Computed values

When titanium orthosilicate (TiSiO₄) (No. 65) is calculated with PBE, the bulk elastic modulus is 236 GPa.

We ran MACE-MPA-0 (machine-learned potential) on PbPdRuZn (No. 99) and found that its mean atomic volume is 16.9 Å³ per atom.

We ran vdW-DF on the (112̄0) facet of AlZr (No. 187) (9.2 Å slab) and found that its density of states within about 0.2 eV of the Fermi energy is 0.797 states/eV per atom.

We ran EAM (force field) on the (112̄0) facet of CoFeNi (No. 156) (10.0 Å slab) and found that its surface energy is 1.74 J/m2.

We ran r2SCAN on the (112̄0) facet of As₃Ga₂In₃P₂ (No. 160) (8.3 Å slab) and found that its surface energy is 0.64 J/m2.

When a free-standing 2D crystal of GaInTe₂ (No. 186) (N = 2 layers) is calculated with SevenNet-0+D3(BJ) (machine-learned potential), the cleaving energy is 0.32 J/m2.

When M-yttrium orthotantalate is calculated with BLYP (remark: doubtful: it includes the strain energy of another functional's geometry), the formation energy per atom is -3.47 eV atom⁻¹. Experiment gives it a formation enthalpy of -2067 kJ/mol (powder, 298 K, oxide melt solution calorimetry).

We ran r2SCAN on the (0001) facet of corundum-type dititanium trioxide (No. 167) (7.0 Å slab) and found that its surface energy is 1.84 J/m2.

We ran r2SCAN on Al₄CuNi₃ (No. 229) (remark: doubtful: it includes the strain energy of another functional's geometry) and found that its formation energy per atom is -0.58 eV atom⁻¹.

When the (001) facet of FeB-type titanium monosilicide (12.5 Å slab) is calculated with PBEsol, the density of states within about 0.2 eV of the Fermi energy is 0.805 states/eV per atom.

When a neutral Ta interstitial (Taᵢ) in ditantalum pentoxide (Ta₂O₅) (No. 65) (in the tantalum-rich limit, using a cell of 28 atoms) is calculated with PBEsol, the formation energy E_f is 2.52 eV.

We ran PBE on a sheet of HfTaSe4 and found that its lattice constant a is 3.620 Å, its lattice constant b is 6.287 Å and its thickness excluding van der Waals radii is 3.263 Å.

We ran PET-OMat-S (machine-learned potential) on a neutral Ge-site vacancy (VGe) in GeHf₂ (No. 140) (24-atom supercell at -2% equibiaxial strain parallel to (001), Ge-rich growth conditions) and found that its formation energy E_f is 2.76 eV.

We ran PBEsol on a neutral Se interstitial in trigonal Se (P3221) (27-atom cell) and found that its maximum change in position of a host atom is 1.062 Å.

We ran PBE+D3(BJ) on Pt₄SSe₇ (No. 6) and found that its formation energy per atom is -0.39 eV atom⁻¹.

When a neutral Hf-site vacancy (VHf) (site 1 of 2) in Hf₃N₅Zr₂ (No. 166) (30-atom supercell, referenced to the pure elements) is calculated with PBE (remark: doubtful), the formation energy E_f is 2.38 eV.

We ran PBE+D3(BJ) on the (111) facet of CdMg₃ (No. 221) (12.7 Å slab) and found that its density of states within about 0.2 eV of the Fermi energy is 0.465 states/eV per atom.

When the (110) facet of C₂HfZr (No. 123) (4.6 Å slab) is calculated with PBEsol (remark: doubtful: the k-mesh, or the interpolation on it, may be too coarse), the density of states within about 0.2 eV of the Fermi energy is 0.071 states/eV per atom.

We ran r2SCAN on the (110) surface of TaP (I41md) (7.1 Å film) and found that its surface energy is 2.41 J/m2.

When the (100) facet of LaPt₂Si₂ (No. 129) (8.6 Å slab) is calculated with PBE (remark: doubtful), the density of states within about 0.2 eV of the Fermi energy is 0.333 states/eV per atom.

When the (112̄0) facet of GaInSb₂ (No. 156) (4.5 Å slab) is calculated with vdW-DF-cx, the electron affinity (EA) is 3.58 eV.

We ran PET-OMAD-S (machine-learned potential) on the (101̄0) facet of C₂MoSi (No. 186) (13.4 Å slab) and found that its surface energy is 1.72 J/m2.

We ran PET-MAD-S 1.6+D3(BJ) (machine-learned potential) on GaIn₃Se₄ (No. 1) (remark: doubtful: it relaxed to a cell whose proportions differ from the given one's by over 8%) and found that its mean atomic volume is 26.4 Å³ per atom.

We ran MACE-MPA-0 (machine-learned potential) on the (001) facet of Mo₅W₂ (No. 12) (15.5 Å slab) and found that its surface energy is 3.37 J/m2.